DFT results

## Mn2TiO5 (manganese titanium oxide) (space group Cmcm)
PBE+U results
magnetic moment: 1.00 μ_B/atom

## TaW2ReSe8 (tantalum tungsten rhenium selenide) (space group Pmm2), under uniaxial strain of -1.6% in the [001] direction
DFT (PBE) results
magnetic moment: 0.00 μ_B/atom

## HfSSe (space group P2/m), biaxial ε_∥ = +1.5%, (100) plane
PBE+D3(BJ) results
lowest optical phonon frequency at Γ (imaginary shown as negative): 55.63 cm⁻¹

## Ga4P3As (space group Cm)
DFT (PBEsol) results
Hill-averaged shear modulus G_H: 50.55 GPa
Young's modulus (Voigt–Reuss–Hill average): 125.5 GPa

## ZrTi3O8 (zirconium titanium oxide) (space group P-4m2), under uniaxial strain of -0.75% in the [110] direction
PET-OMat-S (machine-learned potential) results
cell volume per atom: 12.4 Å^3/atom

## cubic PbTiO3
CHGNet 0.3.0 (machine-learned potential) results
cell volume per atom: 12.6 Å^3/atom
expt.: PbTiO3 (P4mm): volume = 12.67 Å³/atom (158 K, diffraction)

## Nb-W-Mo compound NbW2Mo (space group Pm)
PET-MAD-S 1.6 (machine-learned potential) results
lowest optical phonon frequency at Γ (imaginary shown as negative): 133.2 cm⁻¹

## alpha-GaPO4 (space group P3_121), under uniaxial strain of -1% in the [11-20] direction
DFT (PBE) results
average strain perpendicular to the loading direction: 0.212 %

## CrVO4-type FePO4
r2SCAN meta-GGA results
calculated E_gap: 0.53 eV

## SiC (space group P63/mmc)
PBEsol0 results
calculated E_gap: 2.16 eV
expt.: SiC (hexagonal, P63mc): band gap = 3.26 eV

## NiSi2 (nickel silicide) (space group Fm-3m), biaxial ε_∥ = -0.75%, (001) plane
DFT-LDA results
calculated E_gap: 0.00 eV

## GeTe, sheet
DFT (PBEsol) results
EA: 3.48 eV

## SnSi11 (space group R3)
r2SCAN meta-GGA results
electron effective mass m*: 0.27 m_0

## cubic perovskite CsCdF3 (space group Pm-3m)
DFT (PBEsol) results
Poisson's ratio (Hill): 0.318
polycrystalline longitudinal elastic wave velocity v_l: 4.187 km s⁻¹
S-wave velocity of the polycrystalline material: 2.163 km s⁻¹
Debye characteristic temperature from elastic data: 276.5 K
expt.: Poisson's ratio = 0.307 (cubic perovskite, 298 K, Hill average of single-crystal elastic constants, ultrasonic pulse), longitudinal speed of sound = 4.226 km/s (perovskite (cubic), 298 K, Hill average from single-crystal constants, ultrasonic pulse), Debye temperature = 284.2 K (perovskite (cubic), 298 K, from elastic constants, from room-temperature elastic constants, Hill average)

## ZrTiO4 (space group P-4m2)
DFT-LDA results
calculated lowest direct band-gap energy E_dir: 2.349 eV
expt.: ZrTiO4 (alloy, Pbcn): band gap = 3.65 eV (diffuse reflectance at room temperature)

## CdHgZnS3 (cadmium mercury zinc sulfide) (space group P3m1)
DFT (PBEsol) results
cell volume per atom: 23.1 Å^3/atom

## Au-Ag-In compound AuAg2In (space group P-6m2)
DFT (PBEsol) results
remark: without LO-TO splitting
ω_max(Γ): 165 cm⁻¹

## Co-Cu-Al compound CoCuAl2 (space group P4/mmm), under uniaxial strain of +3% in the [001] direction
DFT (PBE) results
magnetic moment: 0.11 μ_B/atom

## Zr-Fe-Pt compound Zr2FePt3 (space group R-3m)
DFT (PBE) results
remark: doubtful: it includes the strain energy of another functional's geometry
ΔH_f: -0.70 eV/atom

## PbSnBi2 (space group P3m1)
SCAN results
remark: doubtful
average v_F: 6.025 10⁵ m/s

## Li4NbO4 (lithium niobium oxide) (space group I4/m), under 12 GPa
DFT (PBEsol) results
a: 7.329 Å
lattice parameter c: 3.138 Å
density: 3.639 g/cm3
average nearest-neighbor distance: 1.832 Å
d_min(O–first shell): 1.822 Å
maximum first-shell O–neighbour separation r_max: 1.998 Å

## Li2In2SeS3 (space group C2)
r²SCAN+D3(BJ)-ATM results
cell volume per atom: 23.3 Å^3/atom

## SrMg2N2 (strontium magnesium nitride) (space group P4mm)
DFT (PBEsol) results
bulk modulus B: 77 GPa

## RbAu5 (space group P6/mmm), +1.8% shear strain between [1-100] and [11-20]
r2SCAN meta-GGA results
average nearest-neighbor distance: 2.886 Å
d_min(Au–first shell): 2.790 Å
maximum first-shell Au–neighbour separation r_max: 2.945 Å

## B2 TiCu (space group Pm-3m), started as CsCl type
DFT (PBEsol) results
ΔH_f: -0.04 eV/atom
expt.: TiCu (P4/nmm): formation enthalpy = -0.115 eV/atom (powder, calorimetry)

## BP, free-standing 2D crystal
MACE-MPA-0+D3(BJ) (machine-learned potential) results
lowest optical phonon frequency at Γ (imaginary shown as negative): 303.7 cm⁻¹

## AuPdCo2Ge4 (gold palladium cobalt germanide) (space group Pm)
PET-OMat-S (machine-learned potential) results
lowest optical phonon frequency at Γ (imaginary shown as negative): 65.42 cm⁻¹

## Mg2TiSiO6 (space group R3)
rigid-ion Morse (force field) results
Hill-averaged shear modulus G_H: 79.05 GPa
Young's modulus (Voigt–Reuss–Hill average): 206.4 GPa
c11: 347.4 GPa
c12: 148.1 GPa
c13: 80.38 GPa
c33: 299.0 GPa

## ZrTa2C3 (zirconium tantalum carbide) (space group P-3m1)
r2SCAN meta-GGA results
density: 11.56 g/cm3
average nearest-neighbor distance: 2.254 Å
a: 3.210 Å
lattice parameter c: 7.877 Å
mean Zr-site bond distance (CN = 6): 2.328 Å

## InScO3 (indium scandium oxide) (space group R3c)
SevenNet-0 (machine-learned potential) results
Hill-averaged shear modulus G_H: 60.03 GPa
Young's modulus (Voigt–Reuss–Hill average): 159.9 GPa
c11: 260.0 GPa
c12: 140.2 GPa
c13: 109.4 GPa
c33: 206.7 GPa

## Mn-Fe-Ni compound MnFe4Ni11 (space group Cm), biaxial ε_∥ = +1.2%, (010) plane
MACE-MPA-0 (machine-learned potential) results
strain energy: 2.177 meV atom⁻¹
mean in-plane normal stress in the tension-positive convention: 2.506 GPa

## HgIn2Te4 (mercury indium telluride) (space group Fmm2)
PET-OMat-S (machine-learned potential) results
cell volume per atom: 37.1 Å^3/atom
expt.: HgIn2Te4 (I-4): volume = 33.81 Å³/atom (diffraction)